crystal & symmetry & theory & remark & result & experiment \\
\hline
Gd2MgO6Pt & P21/c & r2SCAN & - & maximum local magnetic moment 6.86 μB; saturation magnetization 0.00 T; E(lowest non-FM order) − E(FM) -1 meV per magnetic atom & - \\
Ag2FeSe4Sn & I-4 & r2SCAN & - & maximum local magnetic moment 3.32 μB; saturation magnetization 0.00 T; E(lowest non-FM order) − E(FM) -16 meV per magnetic atom & - \\
Cd23Hg8ReTe32 & P-42m & r2SCAN+rVV10 & - & maximum local magnetic moment 2.91 μB; saturation magnetization 0.00 T; E(lowest non-FM order) − E(FM) -8 meV per magnetic atom & - \\
V(SH)S & Pm & r2SCAN & the magnetic order is undecided & maximum local magnetic moment 1.69 μB; saturation magnetization 0.00 T; magnitude of the spin polarisation P at the Fermi energy 0.00 % & - \\
B6Fe5 & Cmmm & r2SCAN+rVV10 & - & maximum local magnetic moment 1.88 μB; saturation magnetization 1.22 T; magnitude of the spin polarisation P at the Fermi energy 45 %; E(lowest non-FM order) − E(FM) 8 meV per magnetic atom & - \\
Ge2LaMn & Cmcm & r2SCAN & - & maximum local magnetic moment 3.72 μB; saturation magnetization 0.00 T; magnitude of the spin polarisation P at the Fermi energy 0.00 %; E(lowest non-FM order) − E(FM) -97 meV per magnetic atom & - \\
Co3Mn & Fm-3m & r2SCAN & - & maximum local magnetic moment 3.36 μB; saturation magnetization 2.30 T; magnitude of the spin polarisation P at the Fermi energy 55 %; E(lowest non-FM order) − E(FM) 200 meV per magnetic atom & Co0.75Mn0.25 (alloy, Fm-3m): ordered moment 0.6 μB (for Co, average moment), saturation moment per atom 0.5 μB (magnetisation) \\
Ce2GdSi2 & P4/mbm & r2SCAN & the magnetic order is undecided & maximum local magnetic moment 7.31 μB; saturation magnetization 0.92 T; magnitude of the spin polarisation P at the Fermi energy 50 % & - \\
VNi2Pt & I4/mmm & r2SCAN & - & maximum local magnetic moment 0.74 μB; saturation magnetization 0.00 T; magnitude of the spin polarisation P at the Fermi energy 0.00 %; E(lowest non-FM order) − E(FM) -12.8 meV per magnetic atom & - \\
NiAs-type CoSb & P63/mmc & r2SCAN & - & maximum local magnetic moment 0.72 μB; saturation magnetization 0.00 T; magnitude of the spin polarisation P at the Fermi energy 0.00 %; E(lowest non-FM order) − E(FM) -14 meV per magnetic atom & - \\
F48K8Li8Pb7Ta & C2 & PBE0 & the magnetic order is undecided & maximum local magnetic moment 0.19 μB; saturation magnetization 0.01 T & - \\
La5O12Ta2 & C2/m & r2SCAN & - & maximum local magnetic moment 0.16 μB; saturation magnetization 0.00 T; E(lowest non-FM order) − E(FM) -9 meV per magnetic atom & - \\
FeCo4 & I4/m & r2SCAN & - & maximum local magnetic moment 2.99 μB; saturation magnetization 2.20 T; magnitude of the spin polarisation P at the Fermi energy 64 %; E(lowest non-FM order) − E(FM) 318 meV per magnetic atom & Fe0.2Co0.8 (alloy): saturation moment per atom 1.95 μB \\
ilmenite-type MnO3Zn & - & r2SCAN+U & - & maximum local magnetic moment 2.65 μB; saturation magnetization 0.72 T; E(lowest non-FM order) − E(FM) 5 meV per magnetic atom & - \\
BaRhSn & P4/nmm & r2SCAN & the magnetic order is undecided & maximum local magnetic moment 0.14 μB; saturation magnetization 0.02 T; magnitude of the spin polarisation P at the Fermi energy 25 %; E(lowest non-FM order) − E(FM) 0.0 meV per magnetic atom & - \\
Al5Ti3 & P4/mmm & r2SCAN & the magnetic order is undecided & maximum local magnetic moment 0.30 μB; saturation magnetization 0.00 T; magnitude of the spin polarisation P at the Fermi energy 0.00 %; E(lowest non-FM order) − E(FM) -3.3 meV per magnetic atom & - \\